Calculated properties

DFT-r2SCAN predicts that rhombohedral Mn-Fe-Pt-Ni compound MnFe2PtNi12 (R-3m, rhombohedral) has an energy of formation of -0.13 eV/atom.
PET-OMat-S (machine-learned potential) predicts that antifluorite sodium monosulfide (Fm-3m, cubic) (remark: without LO-TO splitting) has a top optical phonon of 190 cm-1.
DFT-PBE predicts that monoclinic ordered In0.25Al0.75N (Pm, monoclinic) has a calculated band gap of 2.01 eV.
DFT-r2SCAN predicts that a sheet of BiSbTe3 (remark: doubtful) has an ionization energy of 5.35 eV.
When HgGa2S4 (I-4) is measured, the band gap is 3.0 eV (extrapolated to 0 K, by photoluminescence excitation, on a single crystal). WC predicts that tetragonal mercury gallium sulfide (I-4, tetragonal) (on the lattice of HgGa2Se4) has a calculated smallest direct gap of 1.316 eV.
Measurements on ZnO (P63mc) find a shear modulus of 45.5 GPa (298 K, isotropic average from single-crystal elastic constants), a Young's modulus of 124 GPa (wurtzite, Voigt average from measured single-crystal stiffnesses), a C11 of 209.7 GPa (single crystal, 300 K), a C12 of 120 GPa (zincite, single crystal, 298 K) and a C13 of 105.1 GPa (single crystal). PBE+D3(BJ) predicts that zinc monoxide has a shear modulus (Hill average) of 38.28 GPa, a Young's modulus (Hill average) of 105.1 GPa, an elastic constant C11 of 191.8 GPa, an elastic constant C12 of 117.9 GPa and an elastic constant C13 of 103.8 GPa.
In experiments on LaP (Fm-3m), the formation enthalpy is -72.2 kcal/mol (NaCl type). rSCAN predicts that rock-salt lanthanum monophosphide (remark: doubtful: it includes the strain energy of another functional's geometry) has an energy of formation of -1.81 eV/atom.
DFT-r2SCAN gives orthorhombic Pt-Cu-Al compound PtCu2Al3 (Fmm2, orthorhombic) an energy of formation of -0.34 eV/atom.
Measurements on Sb2S1.5Se1.5 (alloy, Pnma) find a band gap of 1.33 eV (nanostructure, optical absorption). DFT-HSE06 gives monoclinic ordered Sb2S1.5Se1.5 (Pm, monoclinic) a calculated band gap of 1.43 eV.
DFT-PBE predicts that monoclinic Pb4SnSe3Te2 (Cm, monoclinic) (remark: doubtful) has a hole mass (harmonic mean over directions) of 0.115 m_e.
GFN1-xTB (tight binding) gives tetragonal CoNiSi4 (cobalt nickel silicide) (P4/mmm, tetragonal) (+2% biaxial strain in the (001) plane) a volume of 14.3 Å³/atom.
DFT-PBE predicts that Fe3AuNi8 (Pmmm) (remark: doubtful) has a net moment of 1.15 μB/atom.